Computed values

compound & space group & system & method & remark & highest phonon wavenumber at q = 0 (without LO–TO splitting) [cm^-1] & measured \\
\hline
monoclinic Ni$_3$CoGe$_2$Si$_2$ & Pm & - & MACE-MPA-0 (machine-learned potential) & without LO-TO splitting & 355 & - \\
tetragonal CoRu$_2$Ta & P4/mmm & - & DFT (PBE) & without LO-TO splitting & 211 & - \\
cubic HgTe & F$\bar{4}$3m & - & r2SCAN+D3(BJ) & without LO-TO splitting & 106 & HgTe (zinc blende, F-43m): highest zone-centre phonon = 116 cm⁻¹ (film, 1.5 K, resonant Raman scattering) \\
tetragonal TaAs & I4$_1$md & -0.75% isotropic strain within the (001) plane & DFT (PBE) & without LO-TO splitting & 252 & unstrained TaAs (non-centrosymmetric body-centred tetragonal, I41md): highest zone-centre phonon = 260.9 cm⁻¹ (single crystal, 300 K, polarized Raman scattering) \\
fluorite-type In$_2$Pt & - & - & PET-MAD-S 1.6 (machine-learned potential) & without LO-TO splitting & 132 & - \\
rhombohedral AlLu$_2$ScO$_6$ & R3 & - & SevenNet-l3i5 (machine-learned potential) & without LO-TO splitting & 627 & - \\
TiTaSi2 & P-6m2 & +2.4% uniaxial strain along [001], other dimensions held & DFT (PBEsol) & without LO-TO splitting & 405 & - \\
tetragonal ReMnSr$_2$Sb$_4$ & I$\bar{4}$m2 & - & PET-OMat-S (machine-learned potential) & without LO-TO splitting & 213 & - \\
PbHg6Se7 & R3m & - & MACE-MPA-0 (machine-learned potential) & without LO-TO splitting & 153 & - \\
SnTe$_2$ & - & 2D form & DFT (r2SCAN) & without LO-TO splitting & 204 & - \\
monoclinic RhMn$_4$Li$_7$O$_{12}$ & C2 & - & MACE-MPA-0 (machine-learned potential) & without LO-TO splitting & 613 & - \\
AlTaO4 & Pbcn & -0.8% biaxial strain in the (010) plane & DFT (PBEsol) & without LO-TO splitting & 864 & - \\
orthorhombic SnSi$_2$Ge$_3$ & Imm2 & uniaxially strained by +1% along [001], zero transverse strain & DFT (PBEsol) & without LO-TO splitting & 395 & - \\
cubic antiperovskite Ca$_3$NP & - & - & DFT-LDA & without LO-TO splitting & 406 & - \\
orthorhombic PtCoFe$_2$ & Pmmm & - & MACE-MPA-0 (machine-learned potential) & without LO-TO splitting & 218 & - \\
rhombohedral Hf$_2$ZnMnO$_6$ & R3 & - & PET-OMat-S (machine-learned potential) & without LO-TO splitting & 642 & - \\
cubic W$_2$MoTa & F$\bar{4}$3m & in the unit cell of TaNbW$_2$ & DFT (PBEsol) & without LO-TO splitting & 220 & - \\
3C-SiC & F$\bar{4}$3m & -1.2% strain applied along the [001] axis & EDIP (force field) & without LO-TO splitting & 1109 & unstrained SiC (3C (zinc blende), F-43m): highest zone-centre phonon = 797.5 cm⁻¹ (292 K, FTIR reflectance) \\
tetragonal ordered Cd$_{0.5}$Zn$_{0.5}$O & P$\bar{4}$m2 & +1.5% strain applied along the [100] axis & DFT (PBEsol) & without LO-TO splitting & 488 & - \\
GeSi5 & Imm2 & - & CHGNet 0.3.0 (machine-learned potential) & without LO-TO splitting & 388 & - \\
Ge9Si & I-4m2 & +3.6% shear strain between [001] and [100] & GFN1-xTB (tight binding) & without LO-TO splitting & 319 & - \\
orthorhombic ZnCdSeS & Pmm2 & -2% isotropic strain within the (001) plane & DFT (PBE) & without LO-TO splitting & 264 & - \\
orthorhombic Ni$_3$Rb$_2$S$_4$ & Fmmm & -2.25% strain applied along the [010] axis & DFT (PBEsol) & without LO-TO splitting & 386 & - \\
trigonal AlIn$_2$ScN$_4$ & P3m1 & in the unit cell of ScIn$_2$GaN$_4$ & PET-MAD-S 1.6 (machine-learned potential) & without LO-TO splitting & 728 & - \\
LiBiGe2O6 & P4/mmm & at 3 GPa & DFT (PBE) & without LO-TO splitting & 846 & - \\
wurtzite Si$_{0.5}$Ge$_{0.5}$ & P6$_3$mc & -1.5% strain applied along the [11$\bar{2}$0] axis & PET-OMAD-S (machine-learned potential) & without LO-TO splitting & 404 & Si0.5Ge0.5 (diamond-type random alloy, Fd-3m): highest zone-centre phonon = 490 cm⁻¹ (film, 300 K, Raman scattering) \\
cubic Ag$_2$LiGe & Fm$\bar{3}$m & - & PET-MAD-S 1.6 (machine-learned potential) & without LO-TO splitting & 308 & - \\
wurtzite CdSe & - & - & DFT-LDA & without LO-TO splitting & 192 & - \\
tetragonal Ru$_2$ThSi$_2$ & I4/mmm & - & DFT (PBEsol) & without LO-TO splitting & 394 & - \\
trigonal ordered CdS$_{0.5}$Se$_{0.5}$ & P3m1 & - & Stillinger-Weber (force field) & without LO-TO splitting & 369 & - \\
trigonal AlIn$_2$P$_2$As & P3m1 & - & DFT (PBEsol) & without LO-TO splitting & 370 & - \\
PdTiSi2 & Pmn21 & - & MACE-MPA-0 (machine-learned potential) & without LO-TO splitting & 280 & - \\